Computed values

PBEsol gives YLuO3 in R3c (+1.5% uniaxial strain along [11-20]) a strain energy E<sub>s</sub> of 1.922 meV atom⁻¹ and a uniaxial normal stress (compression negative) of 2.988 GPa.
PBE predicts that Mg2HfSiO6 in R3 has a computed E<sub>g</sub> of 4.85 eV.
PBE predicts that InAuO in Cmme, No. 67 (under 6 GPa) has an average DOS within approximately ±0.2 eV of the Fermi level of 0.120 states/eV per atom.
PBEsol gives LaSnAlTiO<sub>6</sub> in F-43m, No. 216 an electron band mass of 1.35 mₑ.
PET-MAD-S 1.6 (machine-learned potential) predicts that Na3F2Cl in C2/c has an E<sub>f</sub> of -2.60 eV per atom.
r2SCAN predicts that La2FeCoSi2 in P-4m2 (-0.5% biaxial strain in the (100) plane) has an average DOS within approximately ±0.2 eV of the Fermi level of 0.493 states/eV per atom.
HSE06 predicts that Rb<sub>2</sub>PbMgBr<sub>6</sub> in P4/mmm, No. 123 (under 1.5 GPa) has a computed lowest direct band-gap energy E<sub>dir</sub> of 2.521 eV.
PBE gives VReS4 in P-6m2, no. 187 ((0001) in-plane biaxial strain of +3%) an average DOS within approximately ±0.2 eV of the Fermi level of 0.904 states/eV per atom.
PBEsol predicts that Mg<sub>4</sub>CdZnAs<sub>4</sub> in Pm, No. 6 (-1.5% equibiaxial strain in (100), other strain components zero) has a mean nearest-neighbor separation of 2.610 angstrom, a minimum first-shell distance around Cd of 2.652 angstrom and a largest Cd–ligand distance in the first coordination shell of 3.030 angstrom.
PBEsol predicts that TiMo<sub>2</sub>SnS<sub>8</sub> in C2/m, No. 12 has a computed E<sub>g</sub> of 0.00 eV.
PBEsol predicts that La2Zr2O7 in Fd-3m (+0.5% uniaxial strain along [111]) (remark: doubtful) has a directionally averaged hole effective mass (harmonic mean) of 0.802 mₑ.
r2SCAN gives sphalerite (ZnS) (remark: without LO-TO splitting) a highest-frequency Γ mode without LO–TO splitting of 276 cm⁻¹. Experiment gives it a highest zone-centre phonon of 277 cm⁻¹ (Raman scattering at room temperature).
r2SCAN gives Mg<sub>4</sub>Ag<sub>3</sub>Au in Im-3m, No. 229 ((001) biaxial strain, ε = -2.25%) a volume of 17.6 Å^3/atom.
HSE06@PBE gives Ga<sub>2</sub>AlN<sub>3</sub> in P3m1, No. 156 (under 3 GPa) a computed E<sub>g</sub> of 3.56 eV. Experiment gives Ga2AlN3 (alloy, P63mc) a band gap of 4.09 eV (film, photoluminescence peak).
PBE gives Cd3SeTe2 in Cm (+1% uniaxial strain along [001]) a directionally averaged hole effective mass (harmonic mean) of 0.147 mₑ.
optB88-vdW gives AuTlSe<sub>2</sub> in I-4m2, No. 119 (+1% equibiaxial strain in (001), other strain components zero) an average DOS within approximately ±0.2 eV of the Fermi level of 0.838 states/eV per atom, a ⟨v<sub>F</sub>⟩ of 3.587 10⁵ m/s, a strain energy E<sub>s</sub> of 1.154 meV atom⁻¹ and an average in-plane stress (tensile positive) of 0.685 GPa.
SCAN predicts that NaCl-type HfC has an average DOS within approximately ±0.2 eV of the Fermi level of 0.124 states/eV per atom, an intraband plasma frequency ω<sub>p</sub> (isotropic average) of 3.646 eV and a ⟨ρλ⟩ (orientational average) of 27.85 10⁻¹⁶ Ω m².
PBE predicts that rhombohedral AgSbTe<sub>2</sub> has a volume of 28.6 Å^3/atom. Experiment gives AgSbTe2 (P4/mmm) a volume of 27.91 Å³/atom (293 K, diffraction).
LDA gives HfZr3N4 in P-6m2 (remark: doubtful: the k-mesh, or the interpolation on it, may be too coarse) an average DOS within approximately ±0.2 eV of the Fermi level of 0.283 states/eV per atom.
PET-OMat-S+D3(BJ) (machine-learned potential) gives SrCaTi<sub>2</sub>O<sub>6</sub> in P4/mmm, No. 123 a volume of 11.8 Å^3/atom.
MACE-MPA-0 (machine-learned potential) gives PtNi<sub>3</sub>GeSi<sub>3</sub> in Pm, No. 6 a lowest zone-center optical phonon frequency (negative if imaginary) of 95.13 cm⁻¹.
LAK predicts that rock salt NaBr in Fm-3m, No. 225 ((001) biaxial strain, ε = -3.6%) has a directionally averaged hole effective mass (harmonic mean) of 0.984 mₑ, a strain energy E<sub>s</sub> of 17.45 meV atom⁻¹ and an average in-plane stress (tensile positive) of -3.441 GPa.
rigid-ion Morse (force field) predicts that LiNbO3-type ZnTiO<sub>3</sub> has a volume of 10.1 Å^3/atom.
PBE gives Ti<sub>2</sub>CdPb in Pmmm, No. 47 ((001) biaxial strain, ε = +1.5%) an average DOS within approximately ±0.2 eV of the Fermi level of 0.884 states/eV per atom, a ⟨v<sub>F</sub>⟩ of 3.057 10⁵ m/s, a strain energy E<sub>s</sub> of 4.561 meV atom⁻¹ and an average in-plane stress (tensile positive) of 2.423 GPa.
PBEsol gives BaZrIn<sub>6</sub> in P4/mmm, No. 123 (-1% [001] uniaxial strain) an avg. transverse strain ε<sub>T</sub> of 0.304 %.
GFN1-xTB (tight binding) gives 4H-Ge a volume of 24.4 Å^3/atom. Experiment gives Ge (Fd-3m) a volume of 22.63 Å³/atom (298 K, diffraction).
Stillinger-Weber (force field) predicts that ordered Hg<sub>0.5</sub>Zn<sub>0.5</sub>S in P3m1, No. 156 ((0001) biaxial strain, ε = -1.2%) has a volume of 22.0 Å^3/atom.
rev-vdW-DF2 predicts that a nanosheet of WSeTe (remark: doubtful) has an E<sub>vac</sub> − E<sub>VBM</sub> of 5.41 eV.
LAK predicts that SrPbSn<sub>2</sub>O<sub>6</sub> in P4/mmm, No. 123 has a computed lowest direct band-gap energy E<sub>dir</sub> of 3.356 eV.
PBEsol gives B2 TiPt in Pm-3m, No. 221 an average DOS within approximately ±0.2 eV of the Fermi level of 1.339 states/eV per atom and a ⟨v<sub>F</sub>⟩ of 4.121 10⁵ m/s.
PBE+D3(BJ) gives a nanosheet of Sb<sub>2</sub>OTe<sub>2</sub> (biaxial strain ε<sub>∥</sub> = +1.5%) a computed lowest direct band-gap energy E<sub>dir</sub> of 1.128 eV.
r2SCAN gives CuWMoAl in F-43m, No. 216 (in the TiWMoAl lattice) an average DOS within approximately ±0.2 eV of the Fermi level of 0.505 states/eV per atom and a ⟨v<sub>F</sub>⟩ of 5.384 10⁵ m/s.